Calculated properties

- fcc palladium, under uniaxial strain of +2.4% in the [110] direction: EAM (force field) average volume per atom 14.8 Å³ per atom; vs lab value: unstrained Pd (Fm-3m): volume = 14.75 Å³/atom (diffraction)
- SrAgO2 (C2/m), under uniaxial strain of -1.2% in the [001] direction: DFT-PBEsol (remark: doubtful) ε∞ (isotropic average) 10.70, direction-averaged n(0) 3.271
- MgY2HfO6 (R-3): DFT-PBEsol harmonic average of the effective mass of holes over crystal directions 1.339 m_e, Voigt–Reuss–Hill shear modulus 69.28 GPa, Young's modulus (Voigt–Reuss–Hill average) 172.2 GPa, elastic stiffness constant C11 316.2 GPa, elastic stiffness constant C12 122.2 GPa
- fluorite-type platinum dialuminide: vdW-DF-C09 (remark: without LO-TO splitting) maximum zone-center phonon frequency (no LO-TO splitting) 301 1/cm
- AgCdSbO4 (I-4), at the lattice parameters of AgZnSbO4: HISS calculated energy gap 2.69 eV
- B1 quicklime, P = 8 GPa: DFT-HSE06 calculated minimum direct band gap 5.701 eV; vs lab value: CaO (NaCl type, Fm-3m) at ambient pressure: smallest direct gap = 6.88 eV (single crystal, 2 K, direct gap at X point)
- Lu4N3 (I4/mmm), at the lattice parameters of Y4N3: DFT-r2SCAN calculated energy gap 0.00 eV
- Sn2Bi2Te5 (Cm): PET-OMat-S (machine-learned potential) (remark: without LO-TO splitting) maximum zone-center phonon frequency (no LO-TO splitting) 129 1/cm
- NiRhAl2 (I-4m2): rVV10 average volume per atom 13.4 Å³ per atom
- Ca2AuZn6 (P-3m1): DFT-PBEsol lowest zone-centre optic mode frequency (negative when imaginary) 75.95 1/cm
- Zr5Si (R32), at the lattice parameters of Ti5Si: vdW-DF2 DOS within ~0.2 eV of EF 0.902 states/eV per atom
- CsInSe2 (C2/c): optB88-vdW (remark: doubtful: it includes the strain energy of another functional's geometry) E_form -0.94 eV per atom
- KCuS (P-6m2): SG4 average volume per atom 21.1 Å³ per atom
- Sc4AsSb3 (Cmmm): MACE-MPA-0 (machine-learned potential) (remark: without LO-TO splitting) maximum zone-center phonon frequency (no LO-TO splitting) 249 1/cm
- ZrTaSn2S8 (C2/m): DFT-PBEsol incompressibility 37 GPa
- BaSiN2 (I-42d): SOGGA calculated minimum direct band gap 2.383 eV; vs lab value: BaSiN2 (Cmce): band gap = 4.1 eV (powder, diffuse reflectance)